Na2H4NiSe2O10 (P-1), N substituting for O (site 4 of 5), 1 in 20 / PBEsol+DMFT / largest persistent d-electron local moment in the paramagnet: 1.874 Bohr magnetons / largest instantaneous d-shell moment m_inst: 1.908 Bohr magnetons
TiAu9 (C2/m), Cd-for-Au substitution (Cd(Au)) (site 2 of 5), sublattice concentration 1/27 / GAM / electronic density of states near the Fermi level (within about 0.4 eV): 0.449 states/eV per atom
Rh2PdZn9 (P4/mmm), neutral Pd vacancy defect (Vac(Pd)), relative to the pure elements, supercell of 48 atoms / HSE06 hybrid DFT (remark: doubtful: it includes the strain energy of another functional's geometry) / energy of formation: 1.54 eV
Ca2SnO4 (Pbam), W-for-Sn substitution (W(Sn)), sublattice concentration 1/4 / LDA+U / computed largest Eg near the Fermi energy: 2.551 eV / computed gap between the highest occupied and lowest unoccupied levels: 0.000 eV; vs measured: undoped Ca2SnO4 (Pbam): band gap = 5.05 eV
Ba4Sr4Ca5 (I4/m) / HSE06 hybrid DFT / electronic density of states near the Fermi level (within about 0.4 eV): 1.128 states/eV per atom
In4AlAsSb4 (P1), Pb substituting for In (site 4 of 4), 1 in 12 / r2SCAN meta-GGA / cell parameter a: 4.520 Å / unit cell dimension b: 6.396 Å / c-axis lattice parameter: 12.05 Å / average bond length at the dopant site (4 nearest neighbors): 2.954 Å / relative change in volume per atom: 1.565 %
Y2CoMnO6 (P21/c) / DFT (PBEsol) / mean atomic volume: 10.6 Å^3/atom
auricupride (AuCu3), Mg-for-Cu substitution (Mg(Cu)), doped with 8.33% magnesium / r2SCAN meta-GGA / electronic density of states near the Fermi level (within about 0.4 eV): 0.275 states/eV per atom
TlSnCl3 (R3c), neutral Sn-on-Tl antisite (Sn(Tl)), 30-atom simulation cell / DFT (PBEsol) / avg. 1NN radial relaxation around the defect (+ outward, − inward): -0.292 Å / largest atomic shift in the host crystal: 1.146 Å
ScPdP (Pnma), (001) surface, d_slab = 3.7 Å / r2SCAN meta-GGA / conduction band minimum below the vacuum level: 3.52 eV
MoPb3O8 (Immm) / HSE06 hybrid DFT / computed E_gap: 0.00 eV
CaPS3 (R-3), sheet, 1 layer / rVV10 / energy of cleavage: 0.28 J/m²
Ru3Ir (P63/mmc), Cu-for-Ru substitution (Cu(Ru)), sublattice concentration 1/18 / DFT (PBEsol) / ΔE_sub: 0.94 eV
Zr2Rh2Ag (P4/mbm) / SevenNet-l3i5 (machine-learned potential) / formation energy: -0.64 eV/atom
BaSrCdPBi (Cmc21), (100) surface, d_slab = 4.6 Å / HSE06 hybrid DFT / avg. NN distance rNN: 2.822 Å / slab thickness d between the centres of the outermost atoms: 2.449 Å / separation of the closest pair of atoms: 2.587 Å
RhNi3 (P63/mmc), (0001) surface, d_slab = 6.1 Å / DFT (PBEsol) / surface energy σ: 2.20 J/m²
BaNd2CoO5 (Immm) / OFR2 / electronic density of states near the Fermi level (within about 0.2 eV): 1.057 states/eV per atom / spin polarization around the Fermi energy: 85.63 % / highest spin moment of any atom: 2.383 Bohr magnetons; vs measured: ordered moment = 3.08 μB (for Co, 1.5 K, neutron powder diffraction)
Pd6Au5In (Immm), (001) surface, d_slab = 12.5 Å / DFT (PBEsol) / surface energy σ: 1.50 J/m²
PdNb2S6 (C2/m) / rVV10 / formation energy: -0.94 eV/atom
Na2TlBiI6 (R3), neutral H in an interstitial position (H(i)), 30-atom simulation cell / DFT (PBEsol) / total spin moment per cell: 1 Bohr magnetons / highest spin moment of any atom: 0.372 Bohr magnetons
Hf3Mo2Pd (Cmmm), (010) surface, 6.9 Å film / HISS / workfunction: 4.67 eV
W2Mo4C5Si (P3m1), vanadium-for-W substitution (6-fold site), doped with 16.7% vanadium / r2SCAN+SOC / electronic density of states near the Fermi level (within about 0.4 eV): 0.347 states/eV per atom
BaMg3 (Fm-3m), (110) surface, 11.0 Å film / HSE06 hybrid DFT (remark: doubtful: it includes the strain energy of another functional's geometry) / surface energy σ: 0.48 J/m²
CaNi2P4 (Fddd), (010) surface, d_slab = 9.2 Å / HISS / electronic density of states near the Fermi level (within about 0.2 eV): 0.224 states/eV per atom